formula; space group; system; expt.; method; remark; result
CuCd2ScTe4; I-42m; -; -; PET-MAD-S 1.6 (machine-learned potential); without LO-TO splitting; maximum zone-center phonon frequency (no LO-TO splitting) 242 1/cm
Ba3SrNb2O9; P63/mmc; +3% biaxial strain in the (0001) plane; -; r2SCAN; -; relative change in the (0001) interplanar spacing -2.741 %
Cd2SnCuSe4; Imm2; -; -; LDA; doubtful: it includes the strain energy of another functional's geometry; formation energy per atom -0.1 eV atom⁻¹
In2PbCl2Br2; C2/m; +1.2% biaxial strain in the (001) plane; -; rVV10; -; "directionally averaged hole effective mass (harmonic mean) 0.716 m0; strain energy Es 0.395 meV per atom; avg. in-plane stress (+ = tension) 0.163 GPa"
Hg3ZnSe2Te2; R3m; -; -; r2SCAN; -; volume per atom 31 Å3/atom
VClBr3; Pmn21; at 2 GPa; -; r2SCAN+D3(BJ); -; "cell parameter a 7.329 Å; unit-cell parameter b 6.288 Å; lattice parameter c 6.036 Å; mass density 3.894 g cm⁻³; mean nearest-neighbour (NN) spacing 2.215 Å; d_min(Cl–first shell) 2.132 Å"
MgVF6; C2/m; +1% (100) biaxial strain; -; r2SCAN+D3(BJ); -; highest spin moment of any atom 0.837 Bohr magnetons
inverse perovskite Ti3InN; -; (001) plane strained biaxially by +2%, remaining dimensions unchanged; -; HSE06; -; calculated electronic band gap 0.0 eV
BaLaNO; R3m; (0001) plane strained biaxially by -2.4%, remaining dimensions unchanged; -; MACE-MPA-0 (machine-learned potential); -; "strain energy Es 15.68 meV per atom; avg. in-plane stress (+ = tension) -5.570 GPa"
CuCrTe2; R-3m; -; -; PBEsol+DMFT; -; "max. long-lived d moment (PM state) 3.418 Bohr magnetons; largest instantaneous d-electron local moment 3.612 Bohr magnetons"
WPt2Co; Cmcm; -; -; HSE06; -; calculated electronic band gap 0.0 eV
B5AlN4P2; R3; -; -; PBEsol; -; "threshold energy for strong absorption (10 per micrometer) 3.074 eV; R(589 nm) 24.91 %; refractive index at 589 nm 2.993; k (589 nm) 0.000; refractive index at 193 nm 2.898; k (193 nm) 1.680"
C6H11NO5; P1; +0.5% uniaxial strain along [010]; -; r2SCAN+D3(BJ); -; calculated minimum direct band gap 5.477 eV
Ba4Zr3Se10; I4/mmm; -; -; GW (G0W0@r2SCAN); -; calculated electronic band gap 0.7 eV
Mg3Y3Au2Cu; P-62m; -; -; r2SCAN; -; "cell parameter a 7.586 Å; lattice parameter c 4.006 Å; mass density 6.630 g cm⁻³; mean nearest-neighbour (NN) spacing 2.871 Å; d_min(Cu–first shell) 2.702 Å; first-shell Cu bond distance (max.) 2.702 Å"
Si; C2/m; -; Si (phase not stated): smallest direct gap = 3.4 eV (4 K); GW (G0W0@PBE); -; calculated minimum direct band gap 1.048 eV
Hg6S3Se2Te; R3m; -; -; Stillinger-Weber (force field); -; "stiffness matrix element C44 18.02 GPa; Poisson's ratio νH in the Hill approximation 0.348; polycrystalline longitudinal elastic wave velocity vl 3.189 km s⁻¹; polycrystalline shear wave velocity 1.538 km s⁻¹; Debye temperature from elastic constants 170.9 K"
Cu2MgI4; Cmmm; -; -; PBEsol; -; lowest zone-center optical phonon frequency (negative if imaginary) -53.71 1/cm
Hg2Ga3AlIn2; Immm; -; -; HSE06; -; volume per atom 22 Å3/atom
Hf4TiSe5Te5; P3m1; -0.75% uniaxial strain along [1-100]; -; r2SCAN+rVV10; -; volume per atom 27 Å3/atom
cubic perovskite RbCaH3; -; -; volume = 18.80 Å³/atom (diffraction); PBEsol; -; volume per atom 18 Å3/atom
AlB2-type YSi2; -; shear strain of +1.12% between the [1-100] and [11-20] directions; unstrained YSi2 (phase not stated): band gap = 0 eV (metallic, no gap); HSE06; -; calculated electronic band gap 0.0 eV
In3PtAu2; P4/mmm; -; -; PET-OMAD-S (machine-learned potential); -; formation energy per atom -0.2 eV atom⁻¹
In2SnF4; I4/mmm; -; -; r2SCAN+rVV10; -; "threshold energy for strong absorption (10 per micrometer) 2.125 eV; R(589 nm) 34.35 %; refractive index at 589 nm 3.784; k (589 nm) 0.408; refractive index at 193 nm 1.427; k (193 nm) 0.858"
Al8C2S7O; Cm; -0.75% biaxial strain in the (010) plane; -; r2SCAN; -; volume per atom 18 Å3/atom
La2Zr2O7 pyrochlore; -; -1% (001) biaxial strain; -; CHGNet 0.3.0 (machine-learned potential); -; "strain energy Es 2.087 meV per atom; avg. in-plane stress (+ = tension) -2.320 GPa"
Sc2NiGaO6; R3; -; -; optB88-vdW; doubtful: it includes the strain energy of another functional's geometry; formation energy per atom -2.7 eV atom⁻¹
GeS2; I-42d; +1% biaxial strain in the (100) plane; unstrained GeS2 (I-42d): volume = 22.88 Å³/atom (diffraction); PBEsol+D3(BJ); -; volume per atom 22 Å3/atom
Mg2Ir3Ga; R-3m; -; -; PBEsol; -; lowest zone-center optical phonon frequency (negative if imaginary) -30.85 1/cm
LiZrPt2; P4/mmm; with the lattice vectors of LiNbPt2; -; MACE-MPA-0 (machine-learned potential); -; "Hill-averaged shear modulus GH 64.39 GPa; isotropic Young's modulus in the Voigt–Reuss–Hill (VRH) scheme 171.3 GPa; stiffness matrix element C11 278.9 GPa; stiffness matrix element C12 105.8 GPa; stiffness matrix element C13 133.4 GPa; stiffness matrix element C33 214.6 GPa"
HfNiGe; P-62m; -; -; MS-PBEl; doubtful: it includes the strain energy of another functional's geometry; formation energy per atom -0.7 eV atom⁻¹
Cu2Ge; P-62m; -; -; HSE06; -; calculated electronic band gap 0.0 eV